First-principles data

With DFT (LDA), we obtain for MnRhAs in P-62m (spins up-up-down) a density of states within about 0.2 eV of the Fermi level of 0.992 states/eV per atom, a spin polarisation near the Fermi level of -3.22 %, a largest spin moment on one atom of 3.122 μB and an energy relative to the parallel start of 179.0 meV per Mn atom. In experiments on MnRhAs (P-62m), the ordered moment is 3.55 μB (for Mn, roughly, at 6 K, by neutron diffraction).
With DFT (LDA), we obtain for WMoP2As2 in Cm a density of states within about 0.2 eV of the Fermi level of 0.184 states/eV per atom.
Calculations on CdScSbS in R3m, No. 160 with MACE-MPA-0 (machine-learned potential) (remark: without LO-TO splitting) yield a highest zone-center phonon frequency of 314 cm-1.
With LAK, we obtain for chalcopyrite MgSiN2 in I-42d (-1.2% biaxial strain in the (001) plane) a mean electron effective mass of 0.43 m_e.